* trigonal Hf2N3Sc in P-3m1: DFT (PBEsol) density of states within about 0.4 eV of the Fermi level 0.268 states/eV per atom
* Sc3HfPd4 in R-3m: mTASK density of states within about 0.2 eV of the Fermi level 0.542 states/eV per atom
* monoclinic O4PtRu in P2_1/c: DFT (PBEsol) energy of formation -0.8 eV/atom
* cubic AlCoNbNi(110) in F-43m, thickness t = 6.3 Å: HSE06 hybrid DFT (remark: doubtful: it includes the strain energy of another functional's geometry) surface energy 2.3 J/m2
* hexagonal Al2Pt4ScY in P-6m2, Sn on the Al site (SnAl), 1/8 substitution: PET-OMat-S (machine-learned potential) substitution energy 0.9 eV
* Hf2Mo3Si4 in P21/c, (010) surface, 13.4 Å film: HSEsol theoretical band gap 0.0 eV
* tetragonal Ge2Rh4Y in P4_2/mnm, Pt on the Rh site (PtRh), 1/16 substitution: TM density of states within about 0.4 eV of the Fermi level 0.655 states/eV per atom
* filled skutterudite P12Ru4Y: HSE06 hybrid DFT density of states within about 0.4 eV of the Fermi level 0.136 states/eV per atom
* RuCo2Ni3Al6 in Pmm2, Mn substituting for Ni (next to 8 Al, 5 Ni and 1 Ru), 1 in 6: r2SCAN meta-GGA substitution energy 0.9 eV
* hexagonal lanthanum fluorosulfide(11-20) in P-6m2, thickness t = 4.1 Å: HSE06 hybrid DFT electron affinity 4.7 eV
* rhombohedral AlIn3Sb4 in R3m, Cd on the In site (CdIn) (site 3 of 3), 16.7% Cd substitution: r2SCAN+D3(BJ) theoretical gap between filled and empty levels 0.000 eV
* InPt2Y, (010) slab, ≈9-Å-thick layer, indices in the ordered crystal's lattice basis: HSE06 hybrid DFT density of states within about 0.2 eV of the Fermi level 0.344 states/eV per atom
* tetragonal CS3Y4(100) in I4/mmm, thickness t = 13.4 Å: PET-OMat-S (machine-learned potential) surface energy 0.5 J/m2
* rhombohedral GaHf2N in R3m: DFT (PBEsol) energy of formation -1.2 eV/atom
* tetragonal Ag4Au5Ge(101) in P4/mmm, thickness t = 8.6 Å: PET-OMat-S (machine-learned potential) surface energy 0.8 J/m2
* orthorhombic scandium(III) telluride in Immm, neutral F interstitial (F_i), 45-atom host supercell: HSE06 hybrid DFT (remark: doubtful) theoretical widest gap near the Fermi level 0.553 eV, theoretical gap between filled and empty levels 0.000 eV
* tetragonal strontium titanate, Na on the Ti site (NaTi), 1/8 substitution: r2SCAN meta-GGA lattice constant a 5.561 Å, lattice constant c 7.936 Å, mean distance from the doped site to its 6 nearest neighbours 2.142 Å, change in volume per atom 2.962 %
* trigonal As2LaPt2Sr(11-20) in P-3m1, thickness t = 8.6 Å: r2SCAN+SOC theoretical band gap 0.0 eV
* tetragonal PdRh2Zn3(110) in P4/mmm, thickness t = 8.4 Å: r2SCAN meta-GGA work function 4.7 eV
* B8 barium oxide: HSE06 hybrid DFT volume 20 Å³/atom
* CoSn2 in I4/mcm: DFT-LDA density of states within about 0.4 eV of the Fermi level 0.557 states/eV per atom
* FrCdP in P4/nmm, (101) surface, 8.0 Å film: N12-SX (remark: doubtful: it includes the strain energy of another functional's geometry) surface energy 0.4 J/m2
* δ-CuTi: DFT (PBEsol) volume 14 Å³/atom; vs measured: volume 14.08 Å³/atom (diffraction)
* monoclinic MgTe4Y2(110) in C2/m, thickness t = 12.2 Å: BEEF-vdW ionization energy 5.5 eV